compound  symmetry  system  functional  remark  calculated band gap [eV]  experiment
As2S3SeSr  P1  -  DD-RSH-CAM  -  2.46  -
Li2TlAsBr6  R-3  -  HSE06  -  3.20  -
LuSb2O4Cl  P4/mmm  +1.6% biaxial strain in the (100) plane  LC-ωPBE  -  6.40  -
CsRb2AgF4  Imm2  -  vdW-DF3-opt2  -  2.18  -
cubic HgTe  F-43m  +2% strain applied along the [111] axis  SG4  -  0.00  unstrained HgTe (F-43m): band gap = 0 eV (a semimetal, at an unstated temperature)
HfN3NbZr  P6_3mc  -  HISS  -  0.00  -
gamma-GeMg2O4  -  -  TASK  -  5.31  GeMg2O4 (spinel, Fd-3m): optical gap = 5.1 eV (film, spectroscopic ellipsometry)
Ga2SSe  R3m  (0001) in-plane biaxial strain of +1%  HSE06+D3(BJ)  -  1.99  -
HfYZr  P3m1  -  HSE06  -  0.00  -
As4CdMg4Zn  Cm  -  PBEsol0  -  1.41  -
Au2LiSn  Fm-3m  -  r2SCAN  -  0.00  -
InV2  I4/mmm  -  HISS  -  0.00  -
At2Pb  Cmc2_1  -  r²SCAN+rVV10  -  1.85  -
Ga2Si2Y  P-3m1  -  HSEsol+SOC  -  0.00  -
AsGa4N3  P3m1  -1.5% strain applied along the [1-100] axis  HSE06  -  0.00  -
alpha-O7V2Zn2  -  -1% strain applied along the [001] axis  HSE06  -  4.26  -
CuRhScZr  F-43m  external pressure of 6 GPa  HSE06  -  0.00  -
Al2PtTi  P4/mmm  in the TiCuAl2 lattice  WC  -  0.00  -
Na2HgO2  I4/mmm  -1.5% uniaxial strain along [100]  PBEsol  -  1.65  -
Mg2S3Zn  P6_3/mcm  in the Mg2ZnSe3 lattice  PBEsol  -  1.99  -
GaGe2InO7  Imma  -  rMGGAC  doubtful: the run may have ended in a false, metastable or unconverged electronic or spin state  2.13  -
Br2ORb4  I4/mmm  -  DD-RSH-CAM  -  3.63  -
BaTlO6I  P312  -  HISS+SOC  -  4.38  -
Al2CuISe3  Cm  external pressure of 4 GPa  LDA  doubtful: the result may owe much to the strain of another method's geometry  1.25  -